Crystal; Symmetry; Case; Theory; Remark; Highest-frequency Γ mode without LO–TO splitting [cm⁻¹]; lab value
CdHg4S5; R3m; -; MACE-MPA-0 (machine-learned potential); without LO-TO splitting; 265; -
Cd2SeTe; P3m1; -; PBE; without LO-TO splitting; 164; -
rock-salt NaBr; Fm-3m; +1.2% biaxial strain in the (001) plane; PBE+D3(BJ); without LO-TO splitting; 153; NaBr (Fm-3m): highest zone-centre phonon 135 cm⁻¹ (film, far-infrared transmission)
tetrataenite (FeNi); -; -; PBEsol; without LO-TO splitting; 300; -
Zr2SbAs3S12; Pm; -; PET-MAD-S 1.6 (machine-learned potential); without LO-TO splitting; 461; -
tausonite (strontium titanium oxide); -; +1% biaxial strain in the (001) plane; LDA; without LO-TO splitting; 561; unstrained SrTiO3 (cubic perovskite, Pm-3m): highest zone-centre phonon 546 cm⁻¹ (earlier experimental reports)
Li2MgSn; Fm-3m; -; PBEsol; without LO-TO splitting; 350; -
HfSSe; P3m1; -1.5% uniaxial strain along [0001]; MACE-MPA-0+D3(BJ) (machine-learned potential); without LO-TO splitting; 308; -